β-gallium nitride, +3% equibiaxial strain in (110) / r²SCAN+D4 / volume 11.8 Å^3/atom; vs measured: unstrained GaN (P63mc): volume 11.52 Å³/atom (diffraction)
cubic BTO (space group Pm3̄m, no. 221) / DFT (PBE) / lowest zone-centre optic mode frequency (negative when imaginary) -249.5 cm^-1 / average high-frequency dielectric constant 6.802; vs measured: BaTiO3 (P4mm): electronic permittivity 5.76 (square of refractive index)
WMo₂ReS₈ (space group P3m1, no. 156), +1% equibiaxial strain in (0001) / PBE+D3(BJ) / DOS near EF (about ±0.4 eV) 0.264 states/eV per atom / spin polarisation in the vicinity of the Fermi level 15.75 % / maximum site-projected spin moment 0.343 μ_B / strain energy 1.576 meV atom⁻¹ / mean biaxial stress (tension positive) 1.983 GPa
manganese disulfide (space group Pa3̄, no. 205) / SevenNet-l3i5 (machine-learned potential) / volume 14.0 Å^3/atom